{"compound": "Pb2SSe", "space_group": "P4/nmm", "method": "GW (G₀W₀@PBE)", "calculated band-gap energy [eV]": 0.57, "expt.": "PbS0.5Se0.5 (alloy, Fm-3m): band gap 0.33 eV (300 K)"}
{"compound": "Ca2Sc3O6", "space_group": "C2/m", "method": "r²SCAN", "density [g/cc]": 3.659, "average nearest-neighbor distance ⟨dNN⟩ [Å]": 2.168, "a-axis lattice constant [Å]": 5.483, "unit-cell edge length b [Å]": 9.474, "lattice parameter c [Å]": 5.727, "β (conventional cell) [degrees]": 108.4}
{"compound": "HgGe2SnTe4", "space_group": "Cmmm", "method": "PBEsol", "DOS near EF (about ±0.2 eV) [states/eV per atom]": 0.345}
{"compound": "Au6Si", "space_group": "P4/mmm", "method": "LDA", "average volume per atom [Å³ per atom]": 16.9}